HSE06 run on Sn2MnO4 (space group No. 135) (remark: not the ground state) finished: magnetic moment = 0.4 μB per atom
DD-r2SCANH run on wurtzite CdS (space group P63mc), +2% uniaxial strain along [0001] finished: theoretical band-gap energy = 2.5 eV; vs measured: unstrained CdS (wurtzite, P63mc): band gap = 2.42 eV (at Γ)
r2SCANh run on Rb2BaMgSb2 (space group No. 115) finished: theoretical band-gap energy = 1.3 eV
PET-OMAD-S+D3(BJ) (machine-learned potential) run on TeO2 (space group No. 5), +1.5% equibiaxial strain in (100) (remark: doubtful: it relaxed to a cell whose proportions differ from the given one's by over 8%) finished: average volume per atom = 15 Å^3/atom; vs measured: unstrained TeO2 (P41212): volume = 14.66 Å³/atom (diffraction)
LDA run on Ta3VRh4 (space group No. 139) finished: electronic density of states near the Fermi level (within about 0.2 eV) = 0.853 states/eV per atom
rev-vdW-DF2 run on CuAu-I-type PtMn, under uniaxial strain of +1.6% in the [001] direction (remark: doubtful: the run may have ended in a false, metastable or unconverged electronic or spin state) finished: electronic density of states near the Fermi level (within about 0.4 eV) = 0.579 states/eV per atom, largest atomic spin magnetic moment = 3.595 μ_B; vs measured: unstrained PtMn (P4/mmm): ordered moment = 4.3 μB (for Mn, atomically ordered)
HSE06 run on MnCo2Sn (space group Fm-3m) (remark: doubtful) finished: average volume per atom = 15 Å^3/atom; vs measured: volume = 13.57 Å³/atom (diffraction)
r2SCAN run on AlInPBi (space group No. 25) (remark: without LO-TO splitting) finished: highest Γ-point phonon frequency = 350 1/cm
PBEsol run on AuCu3In2 (space group No. 38) finished: frequency of the lowest Γ-point optical mode (negative values denote imaginary frequencies) = 49.80 1/cm, e-ph coupling constant = 0.389, electron mean free path (EMFP) at 300 K = 14.18 nm
LDA run on L12 Pt3Al finished: electronic density of states near the Fermi level (within about 0.2 eV) = 0.649 states/eV per atom, average Fermi velocity = 3.954 10⁵ m/s
LDA run on GaAl4N2P3 (space group No. 119) (remark: doubtful: it includes the strain energy of another functional's geometry) finished: formation energy from the elements = -0.8 eV atom⁻¹
PBEsol run on In2Al3P4Sb (space group R3m), -1% biaxial strain in the (11-20) plane finished: frequency of the lowest Γ-point optical mode (negative values denote imaginary frequencies) = 39.32 1/cm
HSE06+D3(BJ) run on ordered InSbS1.5Te1.5 (space group No. 166) finished: theoretical band-gap energy = 0.0 eV
PBEsol run on CaN6 (space group No. 11) finished: ε(0) = 9
BEEF-vdW run on Ti4Mo3Ir (space group No. 47) finished: electronic density of states near the Fermi level (within about 0.2 eV) = 1.154 states/eV per atom
HISS run on L12 Pt3Pb (space group No. 221) finished: electronic density of states near the Fermi level (within about 0.2 eV) = 0.215 states/eV per atom, average Fermi velocity = 3.719 10⁵ m/s